Simulation summary

crystal	symmetry	system	functional	remark	result	experimental value
GeSSe	I2$_{1}$2$_{1}$2$_{1}$	-	MACE-MPA-0 (machine-learned potential)	-	lowest optical phonon frequency at Γ (imaginary shown as negative) 42.52 1/cm	-
GeGa$_{2}$Te$_{4}$	I$\bar{4}$m2	-	GGA-PBEsol	-	enthalpy of formation -0.07 eV/atom	-
AlIn3Sb2P2	Cmm2	at 3 GPa	GGA-PBEsol	doubtful: the gap is so narrow that the bands may be inverted	hole conductivity effective mass (directional harmonic mean) 0.128 m_e	-
AuBiPF	P3m1	-	PBE+D3(BJ)	-	enthalpy of formation -0.39 eV/atom	-
Ga$_{2}$InAs$_{3}$	Imm2	-	PET-MAD-S 1.6 (machine-learned potential)	-	V/N 24.6 Å³/atom	-
GePbCSn	R3m	-	PET-OMAD-S (machine-learned potential)	-	enthalpy of formation 0.82 eV/atom	-
In$_{5}$GaTe$_{2}$Se$_{4}$	P3m1	+2.4% (0001) biaxial strain	PBE+D3(BJ)	-	V/N 31.1 Å³/atom	-
ordered ZnS$_{0.75}$Se$_{0.25}$	Pm	+1.5% [001] uniaxial strain	mBJ	-	calculated min. direct gap 3.282 eV	-
ZnSnO$_{2}$	P4mm	-	LDA	-	enthalpy of formation -1.35 eV/atom	-
Li$_{3}$AlGa$_{2}$S$_{3}$Se$_{3}$	Cm	-	LDA	doubtful: it includes the strain energy of another functional's geometry	enthalpy of formation -0.99 eV/atom	-
hcp Li	P63/mmc	+1.2% biaxial strain in the (11-20) plane	SevenNet-l3i5 (machine-learned potential)	-	energy relative to the unstrained structure 0.075 meV atom⁻¹; average in-plane stress (σ$_{xx}$ + σ$_{yy}$)/2 (tensile > 0) 0.100 GPa	-
TiSi	Cmmm	at a pressure of 7.5 GPa	LDA	-	lowest optical phonon frequency at Γ (imaginary shown as negative) 167.8 1/cm	-
Nb$_{3}$V$_{2}$N$_{5}$	Amm2	+1% (100) biaxial strain	PET-OMat-S (machine-learned potential)	-	energy relative to the unstrained structure 4.421 meV atom⁻¹; average in-plane stress (σ$_{xx}$ + σ$_{yy}$)/2 (tensile > 0) 6.761 GPa	-
ordered Zr$_{0.5}$Ti$_{0.5}$O$_{2}$	Pmn2$_{1}$	+2% (001) biaxial strain	LDA	doubtful	hole conductivity effective mass (directional harmonic mean) 2.463 m_e	-
B33 CuZr	-	+3% (100) biaxial strain	MS2	-	electronic density of states near the Fermi level (within about 0.2 eV) 0.995 states/eV per atom; average band velocity magnitude at E$_{F}$ 2.413 10⁵ m/s	-
Ge$_{2}$Sc$_{2}$Te$_{5}$	P$\bar{3}$m1	-	r²SCAN	doubtful: it includes the strain energy of another functional's geometry	enthalpy of formation -0.75 eV/atom	-
Fe6PdNi	P4/mmm	-3% biaxial strain in the (001) plane	EAM (force field)	doubtful: it relaxed to a cell whose proportions differ from the given one's by over 8%	V/N 11.8 Å³/atom	-
wurtzite MgO	P63mc	+0.8% uniaxial strain along [0001]	GW (G0W0 from PBE)	-	calculated min. direct gap 5.688 eV	unstrained MgO (rock-salt, Fm-3m): band gap = 7.8 eV (approximate)
pyrochlore In$_{2}$Ge$_{2}$O$_{7}$	-	+1% (110) biaxial strain	r²SCAN	-	energy relative to the unstrained structure 2.273 meV atom⁻¹; average in-plane stress (σ$_{xx}$ + σ$_{yy}$)/2 (tensile > 0) 3.428 GPa	-
In$_{2}$GaP$_{3}$	Imm2	-	LDA	-	lowest optical phonon frequency at Γ (imaginary shown as negative) 67.23 1/cm	-
SnF2	P41212	-	GGA-PBE	-	V/N 20.0 Å³/atom	SnF2 (P212121): volume = 18.11 Å³/atom (diffraction)
HfNb2CN2	Imm2	+2.4% uniaxial strain along [010], other dimensions held	GGA-PBEsol	-	electronic density of states near the Fermi level (within about 0.2 eV) 0.336 states/eV per atom; energy relative to the unstrained structure 12.54 meV atom⁻¹; uniaxial tensile stress (negative in compression) 14.82 GPa	-
Ti$_{2}$SiN$_{4}$	Cc	-	GGA-PBE	doubtful: it relaxed to a cell whose proportions differ from the given one's by over 8%	electron effective mass 2.12 m_e	-
NiAl4O7	Cmcm	-	r²SCAN	-	magnetic moment per atom 0.17 Bohr magnetons per atom	-
Re$_{3}$S$_{4}$Cl	P$\bar{1}$	-3% (001) biaxial strain	PET-OMAD-S+D3(BJ) (machine-learned potential)	-	energy relative to the unstrained structure 18.09 meV atom⁻¹; average in-plane stress (σ$_{xx}$ + σ$_{yy}$)/2 (tensile > 0) -5.697 GPa	-
TiSeTe	P3m1	-	PBE+D3(BJ)	-	elastic tensor component C$_{33}$ 55.58 GPa; elastic tensor component C$_{44}$ 22.14 GPa	-
Sn$_{2}$NBr	-	nanosheet	WC	-	electron affinity (EA) 4.92 eV	-
AsTe	Fm-3m	+1% biaxial strain in the (001) plane	GGA-PBEsol	without LO-TO splitting	highest phonon wavenumber at q = 0 (without LO–TO splitting) 149 1/cm	-
Sn$_{5}$Si$_{7}$	Cm	-	PET-MAD-S 1.6 (machine-learned potential)	-	elastic-constant Debye temperature T$_{D}$ 323.2 K	-
MgZnGa4O8	F-43m	-	GGA-PBEsol	-	calculated min. direct gap 2.939 eV	MgZnGa4O8 (alloy, Fd-3m): band gap = 4.75 eV (optical absorption)
Ti$_{3}$Bi	P6$_{3}$/mmc	-	r2SCAN+SOC	-	electronic density of states near the Fermi level (within about 0.2 eV) 1.457 states/eV per atom	-
cotunnite (PbCl$_{2}$)	-	+4.5% (001) biaxial strain	r²SCAN	-	calculated min. direct gap 4.285 eV	PbCl2 (Pnma): band gap = 4.86 eV (probably a direct gap, at an unstated temperature, from optical spectra, on microcrystals embedded in NaCl)